Computed values

- Ba16Ni15MnO32 in P2/m, monoclinic: r²SCAN+U average volume per atom 16 Å3/atom
- Mo7CuCd2 in C2/m: r2SCAN average volume per atom 16 Å3/atom
- Ac2TeSe in P6_3/mmc, hexagonal: r²SCAN+rVV10 average volume per atom 34 Å3/atom
- CsBaSr2Mg7Al9N16 in P1, triclinic: r2SCAN average volume per atom 13 Å3/atom
- Li2TlMgSbSe4 in P3m1, trigonal: r²SCAN+rVV10 average volume per atom 25 Å3/atom
- Hg2Nb2O7 in Fd-3m: r2SCAN average volume per atom 13 Å3/atom
- YBiO3 in R3c, rhombohedral: r2SCAN average volume per atom 16 Å3/atom
- MgZn2Be2Te5 in I-4m2, tetragonal: r2SCAN average volume per atom 27 Å3/atom
- Al18AsN17 in Fmm2, orthorhombic: r²SCANh average volume per atom 11 Å3/atom
- Ba3O2Te in I4/mmm, tetragonal: r²SCAN+rVV10 average volume per atom 29 Å3/atom
- Hf2TiO6 in Pbca: r2SCAN average volume per atom 11 Å3/atom
- ZrPd3 in I4/mmm: r2SCAN average volume per atom 16 Å3/atom [observed: ZrPd3 (P63/mmc): volume 15.74 Å³/atom (diffraction)]
- Pb3SnTe4 in P4/mmm, tetragonal: r²SCAN+rVV10 average volume per atom 34 Å3/atom
- Y3Ni2Cu9 in Immm, orthorhombic: r2SCAN average volume per atom 15 Å3/atom
- LiF: r2SCAN average volume per atom 8 Å3/atom [observed: volume 8.17 Å³/atom (diffraction)]
- CsAl3Si2F18 in P3m1, trigonal: r2SCAN average volume per atom 14 Å3/atom